Calculated properties

DFT (PBE) run on TaNb2CN2 (Imm2, #44) finished: volume = 11.0 Å³ per atom
PBE+U run on Cs2InNiF6 (Fm-3m, #225) finished: volume = 17.6 Å³ per atom
DFT (PBEsol) run on LaYLu2O6 (R32, #155) finished: volume = 13.9 Å³ per atom
DFT-LDA run on HfZrTiTe6 (R3, #146) finished: volume = 27.1 Å³ per atom
PET-OMAD-S (machine-learned potential) run on TaNbO5 (P2_1/m, #11) finished: volume = 13.8 Å³ per atom
DFT (PBEsol) run on rock-salt TaC, ε_biax = +2.25% in the (110) plane finished: volume = 11.3 Å³ per atom; vs observed: unstrained TaC (Fm-3m): volume 11.04 Å³/atom (diffraction)
PW91 run on MgCd3S2Se2 (Cm) finished: volume = 27.2 Å³ per atom
DFT (PBEsol) run on LaTiAl4 (P6/mmm, #191) finished: volume = 19.6 Å³ per atom
DFT-LDA run on VHfTa2C2 (Amm2, #38), external pressure of 6 GPa finished: volume = 12.7 Å³ per atom
PET-MAD-S 1.6+D3(BJ) (machine-learned potential) run on CdHg2S3 (Cm, #8), ε_biax = -3% in the (100) plane finished: volume = 24.7 Å³ per atom
DFT (PBE) run on Li4GeCS6 (Cm, #8) finished: volume = 20.4 Å³ per atom
MACE-MPA-0 (machine-learned potential) run on perovskite-type GdRh3B finished: volume = 15.0 Å³ per atom; vs observed: volume 14.64 Å³/atom (diffraction)
SevenNet-l3i5 (machine-learned potential) run on AgHF2 (R-3m, #166) finished: volume = 14.9 Å³ per atom
PET-OMat-S (machine-learned potential) run on IrCo2 (P3m1, #156), ε_biax = -1% in the (0001) plane finished: volume = 12.2 Å³ per atom
DFT (PBE) run on FeSi (P6/mmm) finished: volume = 13.0 Å³ per atom
MACE-MPA-0 (machine-learned potential) run on WB4 (Immm), +0.75% biaxial strain in the (001) plane finished: volume = 8.7 Å³ per atom; vs observed: unstrained WB4 (P63/mmc): volume 7.42 Å³/atom (diffraction)
DFT-LDA run on ScGe2SbTe5 (P3m1, #156) finished: volume = 28.0 Å³ per atom
DFT-LDA run on W2S3Se (P3m1), +2% uniaxial strain along [11-20] finished: volume = 17.9 Å³ per atom
DFT (PBE) run on Na3OI (Pm-3m, #221) finished: volume = 21.3 Å³ per atom
SevenNet-0 (machine-learned potential) run on Ba2ZrRuO6 (Fm-3m, #225), ε_biax = -3% in the (001) plane finished: volume = 13.8 Å³ per atom
DFT (PBE) run on AlGaP2 (P3m1, #156), ε_biax = +2% in the (0001) plane finished: volume = 21.5 Å³ per atom
DFT (PBE) run on Y2O2Se (P-3m1, #164), +1% [0001] uniaxial strain finished: volume = 17.6 Å³ per atom
MS2 run on NbTaW2 (P4/mmm, #123) finished: volume = 16.5 Å³ per atom
DFT-LDA run on TaCo (P-6m2, #187) finished: volume = 13.7 Å³ per atom
revTPSS run on PaN (P6_3mc, #186) finished: volume = 18.1 Å³ per atom
DFT (PBE) run on La2Ag3Ni3Al4 (Amm2, #38) finished: volume = 18.4 Å³ per atom
PET-OMat-S (machine-learned potential) run on SnGeO4 (Cmmm, #65), ε_biax = -1% in the (001) plane finished: volume = 11.0 Å³ per atom
DFT (PBE) run on TiNbO4 (I-4m2, #119) finished: volume = 12.6 Å³ per atom
PBEsol+D3(BJ) run on AlBP2 (P-6m2, #187) finished: volume = 14.2 Å³ per atom
vdW-DF-cx run on KTlAl2H8 (Cmmm, #65) finished: volume = 11.8 Å³ per atom
MEAM (force field) run on Co7Ni (Pmm2, #25), ε_biax = -1.5% in the (001) plane finished: volume = 10.9 Å³ per atom
SevenNet-l3i5 (machine-learned potential) run on VTiO4 (Cmmm, #65) finished: volume = 10.5 Å³ per atom